DFT (PBE) predicts that Au3AgIn (space group P3m1) (+2% biaxial strain in the (0001) plane) has a density of states within about 0.2 eV of the Fermi energy of 0.310 states/eV per atom. DFT (PBE) predicts that Ta2NbN3 (space group P-6) has a density of states within about 0.2 eV of the Fermi energy of 0.102 states/eV per atom. DFT (PBE) gives L12 PtNi3 a density of states within about 0.2 eV of the Fermi energy of 1.634 states/eV per atom, a mean magnitude of the group velocity on the Fermi surface of 2.509 10⁵ m/s, a near-EF spin polarization of -67.34 %, a largest atomic spin magnetic moment of 0.719 Bohr magnetons, a direction-averaged Drude plasma frequency of 6.406 eV and a product of resistivity and electron mean free path, averaged over directions of 4.990 10⁻¹⁶ Ω m². optB88-vdW gives NbS2 (niobium disulfide) (space group P-3m1) (+3% biaxial strain in the (0001) plane, other dimensions held) a density of states within about 0.2 eV of the Fermi energy of 0.744 states/eV per atom, a mean magnitude of the group velocity on the Fermi surface of 3.767 10⁵ m/s, an E(ε) − E(0) of 20.77 meV per atom and a mean in-plane stress σ∥ (positive = tensile) of 5.115 GPa. SCAN gives IrO2 (iridium oxide) (space group P42/mnm) (+0.5% biaxial strain in the (110) plane) a density of states within about 0.2 eV of the Fermi energy of 0.494 states/eV per atom. DFT (r2SCAN) gives SnGe3 (space group P-4m2) (+2% biaxial strain in the (100) plane) a density of states within about 0.2 eV of the Fermi energy of 0.040 states/eV per atom, an E(ε) − E(0) of 8.382 meV per atom and a mean in-plane stress σ∥ (positive = tensile) of 2.583 GPa. DFT (PBE) gives LiPtF6 (space group R-3) a density of states within about 0.2 eV of the Fermi energy of 0.966 states/eV per atom. DFT (r2SCAN) predicts that Cu2Ag5In3 (space group Pm) (+1.5% biaxial strain in the (001) plane) has a density of states within about 0.2 eV of the Fermi energy of 0.318 states/eV per atom. DFT (LDA) gives BaSrTiRuO6 (space group P4mm) (-2.25% biaxial strain in the (110) plane) a density of states within about 0.2 eV of the Fermi energy of 0.396 states/eV per atom. DFT (PBEsol) gives NbWO4 (space group Cmmm) (+6.75% shear strain between [001] and [100]) (remark: doubtful: the average over energy may be far from the value at the Fermi level itself, and can even change the other way) a density of states within about 0.2 eV of the Fermi energy of 0.476 states/eV per atom. DFT (PBEsol) gives BaSrNb2O6 (space group Fm-3m) a density of states within about 0.2 eV of the Fermi energy of 0.250 states/eV per atom. DFT (PBEsol) predicts that RbFeCl3 (space group P63/mmc) (+1% biaxial strain in the (0001) plane) has a density of states within about 0.2 eV of the Fermi energy of 0.965 states/eV per atom, a near-EF spin polarization of -100 %, a largest atomic spin magnetic moment of 3.464 Bohr magnetons, an E(ε) − E(0) of 0.284 meV per atom and a mean in-plane stress σ∥ (positive = tensile) of 0.380 GPa. In experiments on unstrained RbFeCl3 (P63/mmc), the ordered moment is 2 μB (for Fe, 1.6 K, neutron powder diffraction). r2SCAN+rVV10 gives TiWAl2 (space group P4/mmm) (remark: doubtful) a density of states within about 0.2 eV of the Fermi energy of 0.661 states/eV per atom and a mean magnitude of the group velocity on the Fermi surface of 3.385 10⁵ m/s. DFT (PBEsol) predicts that Fe3Co2 (space group Fmmm) (remark: doubtful) has a density of states within about 0.2 eV of the Fermi energy of 1.178 states/eV per atom. DFT (PBEsol) gives CsB3C5 (space group Amm2) a density of states within about 0.2 eV of the Fermi energy of 0.183 states/eV per atom. r2SCAN+rVV10 predicts that ZrVN2 (space group R-3m) (at 8 GPa) has a density of states within about 0.2 eV of the Fermi energy of 0.464 states/eV per atom and a mean magnitude of the group velocity on the Fermi surface of 4.489 10⁵ m/s.